Fe₂Co₂PdNi (No. 123) / EAM (force field) / C44: 109.4 GPa
LiPd₂Sn (No. 225) / BLYP / C44: 34.30 GPa / polycrystalline Poisson's ratio ν (Hill average): 0.399
In2PAs (P-4m2) / GGA-PBEsol / C44: 37.79 GPa / polycrystalline Poisson's ratio ν (Hill average): 0.296 / empirically predicted hardness HV: 4.293 GPa / polycrystalline longitudinal sound velocity: 4.342 km s⁻¹ / aggregate shear-wave velocity VS: 2.336 km s⁻¹ / θD from elastic constants: 259.7 K
Sn₃Si₅ (No. 156) / GFN1-xTB (tight binding) / C44: 19.47 GPa
Mn2NiAuAs2 (R3m) / PET-OMat-S (machine-learned potential) / C44: 20.11 GPa
wurtzite indium arsenide (No. 186) / WC / C44: 21.07 GPa
wurtzite indium nitride (No. 186) / PBE+D3 (remark: doubtful) / C44: 44.43 GPa / polycrystalline Poisson's ratio ν (Hill average): 0.322 / empirically predicted hardness HV: 7.655 GPa / polycrystalline longitudinal sound velocity: 5.380 km s⁻¹ / aggregate shear-wave velocity VS: 2.758 km s⁻¹ / θD from elastic constants: 364.6 K; vs measured: Knoop hardness 1140 kgf/mm² (wurtzite), Debye temperature 660 K (298 K); InN (P63mc): C44 55 GPa (film, grazing-incidence inelastic x-ray scattering)
Lu2CoAl8 (P4/mmm) / PET-OMat-S (machine-learned potential) / C44: 64.52 GPa
ScLaTiAlO6 (R3) / SevenNet-l3i5 (machine-learned potential) / C44: 58.31 GPa / polycrystalline Poisson's ratio ν (Hill average): 0.323 / polycrystalline longitudinal sound velocity: 6.985 km s⁻¹ / aggregate shear-wave velocity VS: 3.575 km s⁻¹ / θD from elastic constants: 525.9 K
MgHgZn₃S₅ (No. 160) / PET-MAD-S 1.6 (machine-learned potential) / C44: 20.93 GPa / polycrystalline Poisson's ratio ν (Hill average): 0.334 / polycrystalline longitudinal sound velocity: 4.690 km s⁻¹ / aggregate shear-wave velocity VS: 2.344 km s⁻¹ / θD from elastic constants: 282.0 K
CaZn₂Ga₂ (No. 129) / SevenNet-l3i5 (machine-learned potential) / C44: 13.46 GPa
rock-salt titanium nitride (No. 225) / GGA-PBEsol / C44: 169.2 GPa / polycrystalline Poisson's ratio ν (Hill average): 0.229 / polycrystalline longitudinal sound velocity: 10.13 km s⁻¹ / aggregate shear-wave velocity VS: 6.009 km s⁻¹ / θD from elastic constants: 942.0 K; vs measured: C44 170 GPa (cubic), Poisson's ratio 0.25, longitudinal speed of sound 9.4 km/s (Brillouin scattering), transverse speed of sound 5.72 km/s (Brillouin scattering), Debye temperature 650 K